DFT results

In the lab, GeO2 (P42/mnm) shows a band gap of 4.68 eV (rutile, 10 K, optical absorption). rutile GeO2 was studied in HSE06@PBE, where its calculated smallest direct gap equals 3.018 eV.
Within PBE, a (11-20)-oriented ordered Sc0.5Al0.5N surface (#156) (film 8.3 angstroms in thickness) is found to have a calculated smallest direct gap of 2.347 eV.
Within PBE, a (11-20)-oriented Cd2ZnSe2Te surface (#156) (film 6.6 angstroms in thickness) is found to have a calculated smallest direct gap of 1.491 eV.
Experimentally, SiO2 (P42/mnm) has an optical gap of 8.75 eV (single crystal, 290 K, optical absorption threshold). stishovite (SiO2) (P42/mnm) was studied in HSE06, where its calculated smallest direct gap equals 6.896 eV.
A free-standing 2D crystal of Zr2HfSe6 (#148) (number of layers: 1) was studied in HSE06@PBE, where its calculated smallest direct gap equals 2.261 eV.
AlB3N2P2 (#8) was studied in LDA, where its calculated smallest direct gap equals 0.866 eV.
Within GLLB-SC, a (11-20)-oriented ordered Mg0.5Zn0.5Te surface (#156) (film 6.6 angstroms in thickness) is found to have a calculated smallest direct gap of 4.068 eV.
a (11-20)-oriented hexagonal Y2O2S surface (#164) (film 3.8 angstroms in thickness) was studied in HSE06@PBE, where its calculated smallest direct gap equals 3.969 eV.
Within MS2, Sn2ZrHfS8 (#6) is found to have a calculated smallest direct gap of 1.546 eV.
Within LDA, ordered Hf0.5Ti0.5O2 (#12) is found to have a calculated smallest direct gap of 2.837 eV.
Within HSE06, a (010)-oriented ScYO3 surface (#11) (film 5.6 angstroms in thickness) is found to have a calculated smallest direct gap of 4.386 eV.
When bulk Bi2SeTe2 (R-3m) is measured, the band gap is 0.29 eV (maximum of Bi2Te3-Bi2Se3 alloy series, near this composition). A sheet of tetradymite-type Bi2SeTe2 (R-3m) (2 layers) was studied in LDA, where its calculated smallest direct gap equals 0.588 eV.